First-principles data

Compound & Space group & Case & Theory & Remark & Result & lab value \\
\hline
HgLi2Cl4 & No. 121 & - & r2SCAN+rVV10 & - & largest coupling of a longitudinal thickness vibration 10.8 %; largest longitudinal piezoelectric strain coefficient 25.9 pC/N; largest longitudinal piezoelectric stress coefficient 0.43 C/m²; largest transverse coefficient e31,f of a clamped film 0.51 C/m²; largest longitudinal piezoelectric voltage coefficient 361.2 mV m/N; largest harvesting figure e31,f²/ε 3.8 GPa & - \\
AlPt4MgSi & No. 123 & - & r2SCAN meta-GGA & - & resistivity at 300 K of a square wire 8 nm wide in r2SCAN 12.4 μΩ cm & - \\
LiPH2 & No. 44 & - & r2SCAN+rVV10 & - & density 1.14 g/cm³; energy above competing phases 113 meV/atom; cohesive energy 2.65 eV/atom & - \\
Al4CaLi & No. 166 & - & GGA-PBEsol & - & logarithmic mean energy of the phonons that couple 21.5 meV; London penetration depth without defects 46 nm; coherence length without defects 263 nm; spread of the superconducting gap over the Fermi surface 24 %; product of λ and the phonons' mean square energy 319 meV² & - \\
Li2NH & No. 11 & - & the Bethe-Salpeter equation (on r2SCAN's bands) & - & binding energy of the lowest singlet exciton by the Bethe-Salpeter equation 0.543 eV; height of the first bright exciton above the lowest singlet 0.000 meV; total oscillator strength of the first bright exciton 1.52 per nm³; best-polarised oscillator strength of the first bright exciton 4.6 per nm³; height of the lowest singlet exciton above the lowest triplet 133.8 meV & - \\
NbSe2Br2 & No. 12 & - & vdW-DF-cx & - & density 5.40 g/cm³; energy above competing phases -14 meV/atom & - \\
Si6IBr & P2/m & - & r2SCAN+D4, averaged at 300 K & - & mean hole mass 0.51 mₑ & - \\
B20 NiSi & - & - & r2SCAN, from the optical spectrum & - & plasma energy of the free electrons 2.93 eV & NiSi (Pnma): plasma energy = 3.8 eV (Drude fit to optical constants) \\
CaIBr & No. 62 & - & r2SCAN+rVV10 & - & magnetic moment 0.00 μB per atom & - \\
In4SrI6 & No. 128 & - & r2SCAN+rVV10 & - & density 5.15 g/cm³; energy above competing phases 46 meV/atom; cohesive energy 2.80 eV/atom & - \\
NiK2Cl6 & No. 225 & - & r2SCAN+rVV10 with independent particles and r2SCAN+rVV10's gap, where absorption reaches 1 per μm & by direct transitions alone, 0.71 eV above the indirect gap & photon energy at which absorption reaches 1 per μm 1.28 eV & - \\
ZrO(C4O4) & P1 & - & r2SCAN+rVV10 & - & volume 12.8 Å³ per atom & - \\
Ni2CuSn & Fm-3m & - & r2SCAN meta-GGA & - & volume 12.9 Å³ per atom & volume = 13.05 Å³/atom (diffraction) \\
NiBa2LiN2 & No. 47 & - & r2SCAN meta-GGA & - & density 5.18 g/cm³; energy above competing phases 46 meV/atom; cohesive energy 3.83 eV/atom; states at Fermi level 0.24 per eV per atom & - \\
Ga2Yb & No. 194 & - & r2SCAN meta-GGA & - & formation energy -0.67 eV per atom & - \\
Y2GeI2 & No. 166 & temperature: 600, doping: 20 & scattering in proportion to the density of states in r2SCAN with spin-orbit coupling & - & Seebeck coefficient with 10²⁰ electrons per cm³ at 600 K, with scattering in proportion to the density of states -220 μV/K; Seebeck coefficient with 10²⁰ holes per cm³ at 600 K, with scattering in proportion to the density of states 113 μV/K & - \\